- Ge4ScBi3Te10 (Pm), +0.75% biaxial strain in the (001) plane: r2SCAN lattice constant a 9.757 Å, lattice constant b 6.072 Å, lattice constant c 10.05 Å, density 6.251 g/cm³, mean distance to the nearest neighbour 2.842 Å, shortest distance from Bi to its first shell of neighbours 2.916 Å
- LaSnAlTiO6 (F-43m), +2% uniaxial strain along [111]: PBE lattice constant a 7.781 Å, density 6.043 g/cm³
- SrMnPbBi (I4/mmm): PBEsol (remark: not the ground state) lattice constant a 4.500 Å, lattice constant c 22.55 Å, density 8.129 g/cm³, mean distance to the nearest neighbour 3.039 Å
- Sb2O4Se (C2/m), at 6 GPa: PBEsol lattice constant a 8.916 Å, lattice constant b 7.642 Å, lattice constant c 5.427 Å, density 4.546 g/cm³, mean distance to the nearest neighbour 1.997 Å, mean distance from the Sb site to its 4 nearest neighbours 1.917 Å
- Co15Al4 (P4/mmm): PBEsol lattice constant a 3.546 Å, lattice constant c 16.95 Å, density 7.731 g/cm³, mean distance to the nearest neighbour 2.434 Å, shortest distance from Al to its first shell of neighbours 2.485 Å, longest distance from Al to its first shell of neighbours 2.508 Å
- CaV2P2O10 (Fdd2): PBE+U lattice constant a 11.76 Å, lattice constant b 16.06 Å, lattice constant c 7.312 Å; vs measured: a = 11.795, b = 15.784, c = 7.19 Å (293 K, diffraction, on the paper's own axes)
- Ta2S5 (C2/m), at 2 GPa: PBEsol lattice constant a 14.33 Å, lattice constant b 4.766 Å, density 5.258 g/cm³, mean distance to the nearest neighbour 2.283 Å, shortest distance from Ta to its first shell of neighbours 2.200 Å, change in volume -5.699 %
- CsInCl4 (P4_2/nmc), -0.75% biaxial strain in the (001) plane: PBEsol lattice constant a 7.133 Å, lattice constant c 8.774 Å, density 2.898 g/cm³, mean distance to the nearest neighbour 2.562 Å, shortest distance from Cs to its first shell of neighbours 3.551 Å, longest distance from Cs to its first shell of neighbours 3.551 Å
- Ge2Sb2SeSTe3 (Cm), at 8 GPa: r2SCAN lattice constant a 12.57 Å, lattice constant b 5.638 Å, lattice constant c 8.904 Å, density 6.513 g/cm³, mean distance to the nearest neighbour 2.672 Å, shortest distance from S to its first shell of neighbours 2.559 Å
- WTiO4 (I-4m2), at 20 GPa: PBEsol lattice constant a 3.831 Å, lattice constant c 8.069 Å, density 8.293 g/cm³, mean distance to the nearest neighbour 1.916 Å, shortest distance from Ti to its first shell of neighbours 1.915 Å, longest distance from Ti to its first shell of neighbours 2.040 Å
- MgZn4S5 (R3m), +2% biaxial strain in the (0001) plane: LDA lattice constant a 3.862 Å, lattice constant c 45.95 Å, density 3.745 g/cm³, mean distance to the nearest neighbour 2.316 Å, shortest distance from S to its first shell of neighbours 2.302 Å, longest distance from S to its first shell of neighbours 2.431 Å
- LaBiV2O8 (I-4m2): PBE+U lattice constant a 7.474 Å, lattice constant c 6.555 Å